At the LDA level, a neutral vacant N site in Ca₄Pd₂N (No. 139) (supercell of 35 atoms) shows a density of states within about 0.4 eV of the Fermi level of 0.457 states/eV per atom.

At the LDA level, Ge substituting for Ga in Ti2GaN (P63/mmc) (1 in 8) shows a density of states within about 0.4 eV of the Fermi level of 0.443 states/eV per atom.

According to HSE06, a neutral vacant C site in Ti₂VCN₂ (No. 107) (supercell of 30 atoms) has a density of states within about 0.4 eV of the Fermi level of 0.310 states/eV per atom.

According to r2SCAN+SOC, V5W4 (P-3m1) has a density of states within about 0.4 eV of the Fermi level of 0.965 states/eV per atom.

According to r2SCAN, Mn substituting for Ti in TiCoSi (No. 189) (dopant: Mn, 11.1%) has a density of states within about 0.4 eV of the Fermi level of 0.607 states/eV per atom, a spin polarisation near the Fermi level of 3.99 %, a net spin moment of the cell of 4.636 μB and a largest spin moment on one atom of 3.224 μB.

At the HSE06 level, Cd substituting for Au in AuCu (No. 221) (on 1 of 16 sublattice sites) shows a density of states within about 0.4 eV of the Fermi level of 0.230 states/eV per atom.

According to PBEsol, a neutral vacant Cu site (site 2 of 4) in Cu₉Zn₂Ge (No. 123) (supercell of 48 atoms) has a density of states within about 0.4 eV of the Fermi level of 0.298 states/eV per atom.

According to mBEEF, Pd3NiSe6 (R3) (remark: doubtful) has a density of states within about 0.4 eV of the Fermi level of 0.472 states/eV per atom.

According to HISS, Re substituting for Ta (7-fold site) in Ta₃B₄ (No. 71) (on 1 of 15 sublattice sites) has a density of states within about 0.4 eV of the Fermi level of 0.242 states/eV per atom.

According to r2SCAN+SOC, a neutral vacant Zr site (site 2 of 3) in Hf₃Zr₅N₈ (No. 2) (supercell of 32 atoms) has a density of states within about 0.4 eV of the Fermi level of 0.272 states/eV per atom.

At the r2SCAN+rVV10 level, CoRh₃Pt₂Al₈ (No. 8) shows a density of states within about 0.4 eV of the Fermi level of 0.302 states/eV per atom and an energy of mixing from Co2PtAl4 and Rh2PtAl4 in the R-3m structure of 3.595 meV/atom.

According to TM, Co₂Pt₃Mn₄ (No. 12) has a density of states within about 0.4 eV of the Fermi level of 1.050 states/eV per atom, a spin polarisation near the Fermi level of 29.36 % and a largest spin moment on one atom of 3.278 μB.

According to optB88-vdW, Ta₂W₃S₉Se (No. 160) has a density of states within about 0.4 eV of the Fermi level of 0.280 states/eV per atom.

At the HSE06 level, Sb substituting for Si in YRh₄Si₂ (No. 136) (on 1 of 8 sublattice sites) shows a density of states within about 0.4 eV of the Fermi level of 0.412 states/eV per atom.

At the r2SCAN+SOC level, Ba₂CaPd₃Bi₄ (No. 115) shows a density of states within about 0.4 eV of the Fermi level of 0.437 states/eV per atom.

According to HISS, a neutral Ti vacancy in TiNi2Al (P63/mmc) (32-atom cell) has a density of states within about 0.4 eV of the Fermi level of 0.495 states/eV per atom.

According to r2SCAN, BaSrPdAl (No. 160) has a density of states within about 0.4 eV of the Fermi level of 0.863 states/eV per atom.

According to PBEsol, a neutral Ir-on-Sn antisite in U₂Ir₂Sn (No. 127) (supercell of 30 atoms) has a density of states within about 0.4 eV of the Fermi level of 2.189 states/eV per atom, a spin polarisation near the Fermi level of 41.14 %, a net spin moment of the cell of 9.517 μB and a largest spin moment on one atom of 0.778 μB.

According to LDA, Y₃SnTe₂ (No. 12) has a density of states within about 0.4 eV of the Fermi level of 0.353 states/eV per atom.

According to WC, D022 VAl3 (I4/mmm) has a density of states within about 0.4 eV of the Fermi level of 0.294 states/eV per atom.

At the PBEsol level, Ga substituting for Ge in Heusler FeCo2Ge (Fm-3m) (1 in 8) shows a density of states within about 0.4 eV of the Fermi level of 1.051 states/eV per atom, a spin polarisation near the Fermi level of -63.88 %, a net spin moment of the cell of 43.62 μB and a largest spin moment on one atom of 2.821 μB.

At the AM05 level, L21 Co₂FeSi shows a density of states within about 0.4 eV of the Fermi level of 1.186 states/eV per atom, a spin polarisation near the Fermi level of -66.63 % and a largest spin moment on one atom of 2.664 μB. As measured, it has an ordered moment of 2.6 μB (L2_1 full Heusler, for Fe, 300 K, XMCD at L2).

According to HSE06, Hf₄AuC₂S (No. 187) has a density of states within about 0.4 eV of the Fermi level of 0.373 states/eV per atom.

According to r2SCAN, Pb substituting for Ru in B2 TiRu (No. 221) (dopant: Pb, 12.5%) has a density of states within about 0.4 eV of the Fermi level of 0.647 states/eV per atom.

At the r2SCAN level, Cd substituting for Ga in MgPd2Ga (P4/mmm) (1 in 8) shows a density of states within about 0.4 eV of the Fermi level of 0.369 states/eV per atom.

At the r2SCAN+rVV10 level, Mn substituting for Cu in MgCu₄Bi (No. 216) (on 1 of 16 sublattice sites) (remark: doubtful) shows a density of states within about 0.4 eV of the Fermi level of 0.338 states/eV per atom.

According to r2SCAN, MgZn2-type YbCd₂ (remark: doubtful) has a density of states within about 0.4 eV of the Fermi level of 3.640 states/eV per atom.

According to BEEF-vdW, Ti2TaZn6 (P6/mmm) has a density of states within about 0.4 eV of the Fermi level of 0.712 states/eV per atom.

At the BEEF-vdW level, Pd substituting for Ag (next to 5 Ag, 4 Au and 3 In) in Au₂Ag₃In₂ (No. 12) (on 1 of 12 sublattice sites) shows a density of states within about 0.4 eV of the Fermi level of 0.273 states/eV per atom.

At the LDA level, Hf₆CoZn₂ (No. 189) shows a density of states within about 0.4 eV of the Fermi level of 1.142 states/eV per atom.

According to vdW-DF2, Ge substituting for As in CaCu₂As₂ (No. 164) (on 1 of 18 sublattice sites) has a density of states within about 0.4 eV of the Fermi level of 0.628 states/eV per atom.

At the vdW-DF3-opt1 level, La substituting for Ba in BaPtBi3 (P1) (1 in 6) shows a density of states within about 0.4 eV of the Fermi level of 0.506 states/eV per atom.